Simulation summary

We ran MACE-MPA-0 (machine-learned potential) on NaBaZrBiO6 (F-43m) and found that its formation energy per atom is -2.30 eV/atom. We ran PBE on WZ indium(III) phosphide and found that its c$_{33}$ is 118.6 GPa and its c$_{44}$ is 25.58 GPa. We ran PBEsol on AlGaP$_2$ (P3m1, trigonal) (remark: without LO-TO splitting) and found that its highest optical phonon frequency at Γ is 436 1/cm. When Si$_5$C$_3$Ge$_2$ (I$\bar{4}$m2, tetragonal) ((001)-plane biaxial strain: -1.5%) is calculated with PBEsol, the volume is 13.5 Å³/atom. When CdZnSSe (P3m1, trigonal) (uniaxially strained by -0.8% along [0001]) is calculated with LDA, the lowest ω$_{opt}$(Γ) (< 0 if imaginary) is 43.22 1/cm. We ran PBEsol on Ta$_2$CoNiSi$_2$ (R3m, rhombohedral) and found that its volume is 14.6 Å³/atom. We ran PBE on InScSi$_2$O$_7$ (C2, monoclinic) and found that its volume is 12.1 Å³/atom. When ScSi$_2$TaO$_8$ (I$\bar{4}$m2, tetragonal) is calculated with MACE-MPA-0 (machine-learned potential), the lowest ω$_{opt}$(Γ) (< 0 if imaginary) is 151.7 1/cm. We ran LDA on MnCoPdNi (Pmmm, orthorhombic) ((001)-plane biaxial strain: -1%) and found that its calculated bandgap energy is 0.00 eV. When LiYZn$_4$Ge$_4$ (P4mm, tetragonal) is calculated with PBE (remark: doubtful: it includes the strain energy of another functional's geometry), the formation energy per atom is -0.19 eV/atom. When HfNbAlC (P$\bar{6}$m2, hexagonal) (ordering with P$\bar{6}$m2 symmetry, 33% of pairs unlike) is calculated with RPBE (remark: doubtful: it includes the strain energy of another functional's geometry), the formation energy per atom is -0.66 eV/atom. We ran r²SCAN on rock-salt PbTe (Fm-3m) and found that its volume is 34.9 Å³/atom. In the lab, it shows a volume of 33.90 Å³/atom (diffraction). We ran PW91 on Ti$_3$Ta$_3$Al$_2$C$_4$ (P$\bar{3}$m1, trigonal) ([1$\bar{1}$00], [0001] shear strain component = +4.5%) and found that its density of states N(E) averaged over approximately E$_F$ ± 0.4 eV is 0.316 states/eV per atom. When BaAu$_4$Bi$_2$ (R$\bar{3}$m, rhombohedral) ((0001)-plane biaxial strain: +2%) is calculated with PET-MAD-S 1.6 (machine-learned potential), the E$_{strained}$ − E$_{unstrained}$ is 6.533 meV per atom and the avg. in-plane stress (+ = tension) is 1.943 GPa. We ran PBE on Al2GaNP2 (P3m1) (at 4.5 GPa) and found that its lowest ω$_{opt}$(Γ) (< 0 if imaginary) is 79.98 1/cm. When O3-potassium chromium disulfide is calculated with r²SCAN, the K$_0$ is 61 GPa.